Computed values

We ran WC on the (10-10) surface of SrSiV2O8 (space group P-3) (9.2 Å film) and found that its calculated band gap is 2.62 eV.

When monoclinic ZnCd5Se3S3 (space group Pm, no. 6) is calculated with GGA-PBEsol, the calculated band gap is 0.74 eV.

When AgGaSTe (space group I212121) is calculated with GGA-PBEsol, the calculated band gap is 0.51 eV.

When a (100) slab of orthorhombic Ag2TeS (space group Cmc2_1, no. 36) (8.9 Å thick layer) is calculated with HSE12s, the calculated band gap is 1.61 eV.

When monoclinic BaSrHfSe4 (space group Pm, no. 6) is calculated with HSE, the calculated band gap is 2.98 eV.

When a 2D sheet of monoclinic GeBiSbTe4 (space group C2/m, no. 12) (1-layer) is calculated with HSE06@PBE, the calculated band gap is 1.21 eV. When bulk GeBiSbTe4 (trigonal, R-3m) is measured, the band gap is 0.2 eV.

When a (11-20) slab of trigonal RbLiSnF6 (space group P312, no. 149) (8.1 Å thick layer) is calculated with HSE12, the calculated band gap is 5.07 eV.

We ran GAM on a (100) slab of tetragonal Ti2Ni2Sn (space group P4_2/mnm, no. 136) (10.1 Å thick layer) and found that its calculated band gap is 0.00 eV.

We ran r²SCAN on the (110) surface of HfTiNbSn (space group P4mm) (12.3 Å film) and found that its calculated band gap is 0.00 eV.

When a (001) slab of orthorhombic SiSn (space group Fmmm, no. 69) (H-passivated thin film, t = 21.9 Å) is calculated with GGA-PBEsol, the calculated band gap is 0.00 eV.

We ran revM06 on Ga2Te5 (space group C2/m) and found that its calculated band gap is 2.12 eV. Measurements on Ga2Te5 (I4/m) find a smallest direct gap of 1.36 eV (film, optical absorption corrected for scattering).

We ran HSE03 on the (001) surface of Mg3Pd3Ga2 (space group Cmcm) (19.6 Å film) and found that its calculated band gap is 0.00 eV.

When the (100) surface of BaGa3Al (space group I4mm) (9.1 Å film) is calculated with HSE, the calculated band gap is 0.00 eV.

When the (110) surface of TiVMoCo (space group P4mm) (4.3 Å film) is calculated with GGA-PBEsol, the calculated band gap is 0.00 eV.

We ran HSE on YTiPd6 (space group Pmm2) and found that its calculated band gap is 0.00 eV.

When hexagonal Ta7NbN8 (space group P-6m2, no. 187) is calculated with OFR2, the calculated band gap is 0.00 eV.

We ran HSE12s on rhombohedral Ag4In (space group R-3m, no. 166) and found that its calculated band gap is 0.00 eV.

When a (001) slab of monoclinic Y2Hf2N3 (space group C2/m, no. 12) (10.9 Å thick layer) is calculated with LDA, the calculated band gap is 0.00 eV.

When monoclinic Li2PdZnO4 (space group P2/m, no. 10) is calculated with vdW-DF, the calculated band gap is 0.20 eV.

When rhombohedral Na3LaCl6 (space group R-3, no. 148) is calculated with HSE, the calculated band gap is 6.74 eV.

We ran BEEF-vdW on the (11-20) surface of CaLa2Ir (space group R-3m) (8.3 Å film) and found that its calculated band gap is 0.00 eV.

We ran DD-r2SCANH on tetragonal LuAlH5F (space group I4mm, no. 107) and found that its calculated band gap is 5.24 eV.

We ran HSE on a (110) slab of tetragonal Sc3Ir2Cu (space group P4/mmm, no. 123) (6.7 Å thick layer) and found that its calculated band gap is 0.00 eV.

We ran GGA-PBEsol on a (001) slab of monoclinic Co2Ni8Zn (space group C2/m, no. 12) (10.6 Å thick layer) and found that its calculated band gap is 0.00 eV.

When wolframite-type scandium tantalate (space group P2/c, no. 13) is calculated with B1WC, the calculated band gap is 5.56 eV.

When monoclinic KNaTl2O2 (space group Cm, no. 8) is calculated with HISS, the calculated band gap is 1.99 eV.

We ran LDA on tetragonal ZrAl2Si (space group I4/mmm, no. 139) and found that its calculated band gap is 0.00 eV.

When a (11-20) slab of hexagonal Ti4SnBiN2 (space group P-6m2, no. 187) (8.0 Å thick layer) is calculated with HSE, the calculated band gap is 0.00 eV.

When Sc2MoMn (space group P4mm) is calculated with HSE, the calculated band gap is 0.00 eV.

When orthorhombic VFe2Sn3 (space group Cmmm, no. 65) is calculated with GGA-PBEsol, the calculated band gap is 0.00 eV.

We ran GGA-PBEsol on orthorhombic Ca8Pd6CuAg (space group Fmm2, no. 42) and found that its calculated band gap is 0.00 eV.

We ran HSE on the (11-20) surface of Hf2Ni3CuAl2 (space group P3m1) (4.1 Å film) and found that its calculated band gap is 0.00 eV.